{"compound": "ordered Zr₀.₅Ti₀.₅Te₂", "space_group": "P2/m", "system": "strained +3.6% in shear between [010] and [100]", "method": "HSE06+D3(BJ)", "remark": "without LO-TO splitting", "maximum zone-center phonon frequency (no LO-TO splitting) [cm-1]": 284}
{"compound": "CuPt-ordered In2SbAs", "space_group": "R3m", "method": "PET-OMat-S (machine-learned potential)", "remark": "without LO-TO splitting", "maximum zone-center phonon frequency (no LO-TO splitting) [cm-1]": 191}
{"compound": "LaCu₂InO₄", "space_group": "P3̄m1", "system": "ε_biax = -3% in the (0001) plane", "method": "PBEsol", "remark": "without LO-TO splitting", "maximum zone-center phonon frequency (no LO-TO splitting) [cm-1]": 707}
{"compound": "In₃Al₃Sb₂As₄", "space_group": "P3m1", "system": "pressure: 1 GPa", "method": "r²SCAN", "remark": "without LO-TO splitting", "maximum zone-center phonon frequency (no LO-TO splitting) [cm-1]": 375}
{"compound": "KBeP", "space_group": "P-6m2", "method": "PET-MAD-S 1.6+D3(BJ) (machine-learned potential)", "remark": "without LO-TO splitting", "maximum zone-center phonon frequency (no LO-TO splitting) [cm-1]": 612}
{"compound": "Mo₄RuAlN₂", "space_group": "P6̄m2", "method": "PET-MAD-S 1.6 (machine-learned potential)", "remark": "without LO-TO splitting", "maximum zone-center phonon frequency (no LO-TO splitting) [cm-1]": 554}
{"compound": "CuAu-ordered copper indium disulfide", "space_group": "P4̄m2", "system": "ε_biax = +3% in the (100) plane", "method": "r²SCAN", "remark": "without LO-TO splitting", "maximum zone-center phonon frequency (no LO-TO splitting) [cm-1]": 292, "lab value": "unstrained CuInS2 (I-42d): highest zone-centre phonon = 328 cm⁻¹ (infrared spectroscopy)"}
{"compound": "BaMgIn₃", "space_group": "I4̄m2", "system": "ε_biax = -0.5% in the (001) plane", "method": "HSE06", "remark": "without LO-TO splitting", "maximum zone-center phonon frequency (no LO-TO splitting) [cm-1]": 194}
{"compound": "B3As2Sb", "space_group": "I-4m2", "method": "PBEsol", "remark": "without LO-TO splitting", "maximum zone-center phonon frequency (no LO-TO splitting) [cm-1]": 687}
{"compound": "AlB2-type zirconium boride", "space_group": "P6/mmm", "system": "ε_biax = -1% in the (101̄0) plane", "method": "HSE06", "remark": "without LO-TO splitting", "maximum zone-center phonon frequency (no LO-TO splitting) [cm-1]": 830}
{"compound": "In₂ZnGeN₄", "space_group": "I4̄", "method": "PET-OMAD-S (machine-learned potential)", "remark": "without LO-TO splitting", "maximum zone-center phonon frequency (no LO-TO splitting) [cm-1]": 666}
{"compound": "Sc₃Pd₂Ni", "space_group": "P4/mmm", "system": "-2% uniaxial deformation along [110]", "method": "MACE-MPA-0 (machine-learned potential)", "remark": "without LO-TO splitting", "maximum zone-center phonon frequency (no LO-TO splitting) [cm-1]": 212}